tetragonal CHN in I4mm, at 3 GPa
functional: r2SCAN+D3(BJ)
remark: without LO-TO splitting
highest optical phonon frequency at Γ: 3181 cm-1

β-InSe, uniaxially strained by +1% along [11-20], zero transverse strain
functional: HSE06+D3
remark: without LO-TO splitting
highest optical phonon frequency at Γ: 228 cm-1
experiment: unstrained InSe (P63/mmc): highest zone-centre phonon 227 cm⁻¹ (micro-Raman at room temperature)

theta-Al2O3, uniaxial strain ε = -1% along [010]
functional: DFT-PBEsol
remark: without LO-TO splitting
highest optical phonon frequency at Γ: 820 cm-1
experiment: unstrained Al2O3 (corundum, R-3c): highest zone-centre phonon 751 cm⁻¹ (ceramic, Raman backscattering)

B31 NiSi, uniaxial strain ε = -2% along [100]
functional: DFT-r2SCAN
remark: without LO-TO splitting
highest optical phonon frequency at Γ: 411 cm-1
experiment: NiSi (Pnma): highest zone-centre phonon 398 cm⁻¹ (film, Raman scattering at room temperature)

Cs2HgSiSe4 in I-4
functional: DFT-PBEsol
remark: without LO-TO splitting
highest optical phonon frequency at Γ: 396 cm-1

AlB2-type YSi2
functional: DFT (LDA)
remark: without LO-TO splitting
highest optical phonon frequency at Γ: 425 cm-1

ScAl3N4 in R3m
functional: r2SCAN+D3(BJ)-ATM
remark: without LO-TO splitting
highest optical phonon frequency at Γ: 838 cm-1

Nb3Mo5 in P-4m2
functional: PET-OMAD-S (machine-learned potential)
remark: without LO-TO splitting
highest optical phonon frequency at Γ: 255 cm-1